With DFT-PBEsol, we obtain for Bi2RuAlO6 in R-3 a cell volume per atom of 11.5 A^3/atom.
With PET-OMat-S (machine-learned potential), we obtain for BiVSe4 in P21/m, monoclinic (P21 starting geometry) a cell volume per atom of 37.5 A^3/atom.
With DFT-PBEsol, we obtain for ZrPb3 in I4/mmm, tetragonal a cell volume per atom of 26.1 A^3/atom.
With DFT (r2SCAN), we obtain for Zr2Ge2TeO in P4mm a cell volume per atom of 18.7 A^3/atom.
Calculations on HfZrO4 in Pc with DFT-PBEsol yield a cell volume per atom of 11.5 A^3/atom.
With MACE-MPA-0 (machine-learned potential), we obtain for Mn2Ni5 in Immm, orthorhombic a cell volume per atom of 11.5 A^3/atom.
Calculations on Co2InGe in Fm-3m, cubic with PET-OMat-S (machine-learned potential) yield a cell volume per atom of 14.0 A^3/atom.
In the lab, HfGeO4 (I41/a) shows a volume of 10.34 Å³/atom (diffraction). With DFT (r2SCAN), we obtain for HfGeO4 in I41/a, tetragonal a cell volume per atom of 10.3 A^3/atom.
Calculations on H2MnFeO4 in Pmc21, orthorhombic ([010] axis strained uniaxially by -1%) with DFT-PBEsol yield a cell volume per atom of 8.0 A^3/atom.
With SevenNet-l3i5+D3(BJ) (machine-learned potential), we obtain for BaSnTi2O6 in Amm2, orthorhombic a cell volume per atom of 13.0 A^3/atom.
Experimentally, unstrained SiO2 (P3221) has a volume of 12.57 Å³/atom (diffraction). Calculations on SiO2 in I4/mmm, tetragonal ([100] axis strained uniaxially by -2%) with Vashishta (force field) yield a cell volume per atom of 17.3 A^3/atom.
With PET-OMat-S (machine-learned potential), we obtain for ordered In0.75Ga0.25N in Pc, monoclinic a cell volume per atom of 14.9 A^3/atom.
Calculations on WMoIr2Co4 in Amm2, orthorhombic with PET-OMat-S (machine-learned potential) yield a cell volume per atom of 12.8 A^3/atom.
Calculations on MgTe3 in P-421m (-3% biaxial strain in the (001) plane) with DFT-PBEsol yield a cell volume per atom of 31.9 A^3/atom.
As measured, Rb2TeCl6 (Fm-3m) has a volume of 29.66 Å³/atom (diffraction). With DFT-PBEsol, we obtain for vacancy-ordered double perovskite Rb2TeCl6 in Fm-3m a cell volume per atom of 29.6 A^3/atom.
With PET-MAD-S 1.6 (machine-learned potential), we obtain for MgZrH6 in R-3m, rhombohedral a cell volume per atom of 6.8 A^3/atom.
With DFT-PBE, we obtain for Pt2CuAl6 in I4/mmm, tetragonal (-0.75% biaxial strain parallel to (001)) a cell volume per atom of 17.0 A^3/atom.
Calculations on Hf3SnO8 in Amm2, orthorhombic ([001] axis strained uniaxially by -0.75%) with DFT-PBE yield a cell volume per atom of 11.4 A^3/atom.
Calculations on Sr2ZrTiO6 in Amm2, orthorhombic (initial space group Cm) with DFT-PBE yield a cell volume per atom of 13.6 A^3/atom.
Calculations on CuPt-ordered Ga0.5Al0.5As ([1-100] axis strained uniaxially by +3%) with PET-OMat-S (machine-learned potential) yield a cell volume per atom of 24.1 A^3/atom.
Measurements on NbBi2O6 (Pbca) at ambient pressure find a volume of 13.63 Å³/atom (295 K, diffraction). With DFT (r2SCAN), we obtain for NbBi2O6 in Pbca, orthorhombic (external pressure of 10 GPa) a cell volume per atom of 12.2 A^3/atom.
Experiment gives ZnTe (P63mc) a volume of 27.59 Å³/atom (diffraction). Calculations on wurtzite ZnTe in P63mc, hexagonal with BLYP yield a cell volume per atom of 32.0 A^3/atom.
Experiment gives GeTe (Fm-3m) a volume of 27.27 Å³/atom (diffraction). Calculations on GeTe in P63/mmc, hexagonal with DFT (r2SCAN) yield a cell volume per atom of 27.3 A^3/atom.
Calculations on PdNiSi2 in Pmn21 with DFT (LDA) yield a cell volume per atom of 13.0 A^3/atom.
Calculations on Sn2CGe in R3m, rhombohedral with DFT (r2SCAN) yield a cell volume per atom of 22.1 A^3/atom.
Calculations on ordered GaSb0.25As0.75 in P-43m, cubic with rSCAN yield a cell volume per atom of 24.3 A^3/atom.
With vdW-DF-cx, we obtain for Cu2CN2 in I4/mmm, tetragonal (-1.5% biaxial strain parallel to (100)) a cell volume per atom of 12.0 A^3/atom.
With DFT-PBEsol, we obtain for Cu2ScGaO4 in P-3m1, trigonal a cell volume per atom of 11.8 A^3/atom.
In experiments on AgInTe2 (I-42d), the volume is 33.02 Å³/atom (diffraction). Calculations on AgInTe2 in P-4m2, tetragonal with DFT-PBEsol yield a cell volume per atom of 33.0 A^3/atom.
With MACE-MPA-0 (machine-learned potential), we obtain for VNb2TaC4 in R3m (+1% uniaxial strain along [0001]) a cell volume per atom of 10.9 A^3/atom.
Calculations on Ga2NP in P-4m2, tetragonal with DFT-PBEsol yield a cell volume per atom of 15.4 A^3/atom.
With PET-MAD-S 1.6 (machine-learned potential), we obtain for cubic Mg2Ge a cell volume per atom of 21.5 A^3/atom.